DFT results

Formula, Symmetry, Case, experiment, Theory, Remark, Result
ordered Mg0.5Cd0.5S, P3m1, -, -, PBE, -, theoretical band gap 1.9 eV
ZrNbMoN3, P21/m, "+2% strain along the [001] axis, no transverse cell relaxation", -, PBEsol, -, "density of states within about 0.4 eV of the Fermi level 0.233 states/eV per atom; energy relative to the unstrained cell 6.927 meV/atom; uniaxial stress, positive in tension 10.81 GPa"
Nb4ZrN5, R-3m, -, -, PBEsol, -, density of states within about 0.2 eV of the Fermi level 0.429 states/eV per atom
ordered Cd0.5Zn0.5Cl2, I-4, "-1.5% equibiaxial strain in (100), other strain components zero", -, PBEsol, -, mean electron mass 0.44 m_e
ordered MgIn0.5Al1.5O4, R-3m, "(10-10) biaxial strain, ε = -1.5%", -, PBEsol, -, "energy relative to the unstrained cell 5.335 meV/atom; mean in-plane stress, positive in tension -5.281 GPa"
LuNi2B2C (lutetium nickel borocarbide), I4/mmm, "(110) biaxial strain, ε = +0.5%", "unstrained LuNi2B2C (I4/mmm): band gap 0 eV (a metal, no gap)", PBE, -, theoretical band gap 0.0 eV
ordered AlSe0.5S0.5, P-6m2, -, -, PET-OMAD-S+D3(BJ) (machine-learned potential), without LO-TO splitting, top optical phonon 469 cm-1
AlSbO4 (aluminum antimonate), P3221, -, -, rSCAN, -, mean electron mass 0.49 m_e
SnGe3HfSiP8, Pm, -, -, PBE, -, density 3.841 g/cm³; mean distance to the nearest neighbour 2.353 Å; lattice constant a 9.738 Å; lattice constant b 3.783 Å; lattice constant c 10.34 Å; β of the conventional cell 116.1 °
FeGa4, Im-3m, -, -, PBE+rVV10L, doubtful, volume 17 Å³/atom
tetragonal zirconia, -, "(110) biaxial strain, ε = -1.2%", -, mBJ, -, mean electron mass 0.99 m_e
MnFe4Co2, Fmm2, "(001) biaxial strain, ε = -0.8%", -, PBE, -, lattice constant a 2.794 Å; lattice constant b 3.994 Å; lattice constant c 28.26 Å; density 8.345 g/cm³; mean distance to the nearest neighbour 2.437 Å; shortest distance from Fe to its first shell of neighbours 2.437 Å